Calculated properties

optB86b-vdW gives Mg3Zr2 in R-3m (remark: doubtful: it includes the strain energy of another functional's geometry) a ΔEf of 0.0 eV per atom. DFT-HSE06 predicts that CaHf2Ir2 in I4/mmm (remark: doubtful: it includes the strain energy of another functional's geometry) has a ΔEf of -0.8 eV per atom. DFT (LDA) predicts that InGeTe3 in P-31m has a ΔEf of -0.2 eV per atom. DFT-r2SCAN predicts that InFe2Co9N3 in P-3m1 has a ΔEf of 0.0 eV per atom. SevenNet-0 (machine-learned potential) predicts that BaAuGe2 in Cmcm has a ΔEf of -0.6 eV per atom. DFT-r2SCAN gives Sr2Ag2ZrS5 in C2/m a ΔEf of -1.6 eV per atom. HSE06+D3(BJ) predicts that a sheet of ZrMoSe4 in Cm (1 layer) (remark: doubtful: it includes the strain energy of another functional's geometry) has a ΔEf of -0.8 eV per atom. DFT-HSE06 predicts that TiMnRhGe in F-43m (remark: doubtful: it includes the strain energy of another functional's geometry) has a ΔEf of -0.4 eV per atom. PET-OMat-S (machine-learned potential) gives SnGe3SeSTe2 in Pm a ΔEf of -0.2 eV per atom. DFT-PBEsol gives V4ZnAlC2 in P-6m2 a ΔEf of -0.5 eV per atom. MACE-MPA-0 (machine-learned potential) gives GaBAl6N4As4 in P1 (remark: doubtful: it relaxed to a cell whose proportions differ from the given one's by over 8%) a ΔEf of -0.6 eV per atom. DFT-HSE06 gives La4HfTi2O12 in R-3 a ΔEf of -3.6 eV per atom. Experimentally, NiAl2O4 (Fd-3m) has a formation enthalpy of -1915.9 kJ/mol (298 K). GAM predicts that NiAl2O4 (nickel aluminate) in Fd-3m (remark: doubtful: it includes the strain energy of another functional's geometry) has a ΔEf of -1.8 eV per atom. DFT-PBEsol predicts that RuCu8Al3 in P3m1 has a ΔEf of -0.2 eV per atom. DFT-r2SCAN gives Ta5VCo10 in Immm (remark: doubtful: it relaxed to a cell whose proportions differ from the given one's by over 8%) a ΔEf of -0.1 eV per atom. DFT-PBEsol predicts that TaMo4CN4 in P3m1 has a ΔEf of -0.6 eV per atom. DFT-r2SCAN gives Sn4PbSe5S in C2/m a ΔEf of -0.4 eV per atom. Experimentally, Nb6.5Ni6.5 (alloy, R-3m) has a formation enthalpy of -293.8 kJ/mol (calorimetry). r2SCAN+rVV10 gives NbNi in P4/mmm (remark: doubtful: it includes the strain energy of another functional's geometry) a ΔEf of -0.1 eV per atom. DFT-PBEsol gives LaSnO2Br in Fmm2 a ΔEf of -2.4 eV per atom. rVV10 predicts that W2STe3 in P-3m1 has a ΔEf of -0.1 eV per atom. DFT-PBEsol predicts that Sc2MnRh3 in Cmmm has a ΔEf of -0.7 eV per atom. DFT-PBEsol gives Au2Cu13 in P-1 a ΔEf of 0.0 eV per atom. vdW-DF gives Ba2SrAl2SnO9 in P-3m1 (remark: doubtful: it includes the strain energy of another functional's geometry) a ΔEf of -2.7 eV per atom. DFT-PBEsol predicts that IrRuPt8Ni2Si8 in Pm has a ΔEf of -0.6 eV per atom.